Computed values

Calculations on Au3 Cu5 (Cmmm, no. 65) (-2.4% equibiaxial strain in (001)) with GGA-PBEsol yield a DOS near E$_F$ (about ±0.2 eV) of 0.314 states/eV per atom, a strain energy of 7.891 meV per atom and an average in-plane stress (tensile positive) of -4.149 GPa. With GGA-PBEsol, we obtain for Ga2 Ge2 Y1 (P$\bar{3}$m1, no. 164) (remark: doubtful) an out-of-plane (c-axis) ρλ product of 35.86 10⁻¹⁶ Ω m². Calculations on F6 N1 S2 Sb1 (C2/m, no. 12) (at 2 GPa) with DD-PBE0 yield a theoretical minimum direct energy gap of 4.836 eV. With HSE, we obtain for Mg1 O3 Zr1 (R3c, no. 161) a theoretical minimum direct energy gap of 6.523 eV. Calculations on Ga1 Ge1 Mn1 (P4/nmm, no. 129) with PBEsol+SOC yield a magnetic moment per atom of 0.74 μ_B/atom. Experiment gives Ga1 Ge1 Mn1 (P4/nmm) a net moment of 0.553 μB/atom (at 4.2 K, from the saturation magnetisation). Calculations on FeRh3Al2 (P4/mmm) (+1.5% uniaxial strain along [100]) with HSE yield a theoretical band gap of 0.00 eV. With PBEsol+DMFT, we obtain for Co1 Mg1 Ni3 Sc1 (R3m, no. 160) a long-time d-shell moment in the paramagnet (maximum over sites) of 0.600 μB, a maximum instantaneous local moment of a d shell of 1.474 μB and a quasiparticle mass renormalization of 1.671. Calculations on Hf1 V1 W1 (P3m1, no. 156) with TM yield a cell volume per atom of 16.6 Å³ per atom. With r²SCAN, we obtain for La3 P2 S1 (Immm, no. 71) (remark: without LO-TO splitting) a highest phonon wavenumber at q = 0 (without LO–TO splitting) of 262 cm-1. Calculations on Be1 O1 (Pm$\bar{3}$n, no. 223) with PBE0 yield a theoretical band gap of 7.82 eV. Measurements on Be1 O1 (P63mc) find a band gap of 10.59 eV (ground-state structure, not zinc-blende; at Γ). With r²SCAN, we obtain for ordered K$_{1.5}$Na$_{0.5}$ZnSe$_2$ (Cm, no. 8) (remark: without LO-TO splitting) a highest phonon wavenumber at q = 0 (without LO–TO splitting) of 227 cm-1. Calculations on YAlGa (P-6m2) with HSE yield a theoretical band gap of 0.00 eV.